First-principles data

| compound | symmetry | system | functional | remark | result | observed |
|---|---|---|---|---|---|---|
| Zn2Si2O3(PO4)2 | P1 | - | DFT (r2SCAN) | - | energy above competing phases 32 meV/atom | - |
| LaCuO3 | Pnma | - | DFT (r2SCAN) | - | volume 12.6 Å³/atom | LaCuO3 (P4/mmm): volume = 11.59 Å³/atom (diffraction) |
| NaLaCu2Sb2 | P-6m2 | - | DFT (r2SCAN) | - | density 5.90 g/cm³; cohesive energy 3.60 eV/atom; states at Fermi level 0.191 per eV per atom | - |
| Rb2PdI2Br4 | I4/mmm | - | r2SCAN+rVV10 | - | volume 33.4 Å³/atom | volume = 35.45 Å³/atom (diffraction) |
| SrNi2Si2 | I4/mmm | - | DFT (r2SCAN) | - | root-mean-square Fermi velocity 5.64 10⁵ m/s | - |
| Sr2PdSiC6 | R3m | wavelength: 800, thickness: 10 | DFT (PBEsol) | - | chroma C* 22; share of sunlight that a flat surface absorbs 43 %; transmittance of daylight through a film 10 nm thick 61 %; width of the hyperbolic range of photon energy 0.83 eV; contrast of the reflectance between polarisations at 800 nm 49 points | - |
| LaSbTe | I4/mmm | - | r2SCAN+rVV10 | - | volume 31.1 Å³/atom | - |
| NaLi2Cu2S3 | R-3m | - | r2SCAN+rVV10 | - | volume 15.9 Å³/atom | - |
| AlGe2Se | P-3m1 | - | r2SCAN, averaged at 300 K | - | mean hole mass 0.45 mₑ | - |
| BaAlSi | P-6m2 | - | anisotropic Eliashberg theory in PBEsol | - | superconducting temperature by anisotropic Eliashberg theory 3.7 K | - |
| tetragonal TaO(PO4) | - | - | DFT (r2SCAN) | - | density 5.84 g/cm³; energy above competing phases 20 meV/atom; cohesive energy 6.44 eV/atom | - |
| Mg9Se8I2 | P-3m1 | - | r2SCAN+rVV10 | without LO-TO splitting | highest zone-center phonon frequency 360 cm-1 | - |
| CaMg3B4 | P-6m2 | wavelength: 633, thickness: 10 | DFT (PBEsol) | - | redness a* 3; yellowness b* 2; chroma C* 4; share of sunlight that a flat surface absorbs 35 %; transmittance of daylight through a film 10 nm thick 22 %; width of the hyperbolic range of photon energy 0.42 eV | - |
| GaSbO4 | I41md | - | r2SCAN+rVV10 | - | net magnetic moment 0.00 μB/atom | - |
| Na4P2Se6 | Cmce | - | r2SCAN+rVV10 with independent particles and HSE06's gap, at 589 nm | - | birefringence at 589 nm, if that lies below the direct gap 0.167; refractive index at 589 nm, if that lies below the direct gap 2.43 | - |
| LiPt2Ga4 | R-3m | - | DFT (r2SCAN) | - | net magnetic moment 0.00 μB/atom | - |